First-principles data

crystal; space group; experimental value; method; net moment [μB/atom]
weberite-type Gd3NbO7; C2221; -; DFT (r2SCAN); 0.0
CrGeTe3; R-3; saturation moment per atom = 0.6 μB (layered van der Waals honeycomb, single crystal, 2 K, isothermal magnetization); r²SCAN+rVV10; 0.6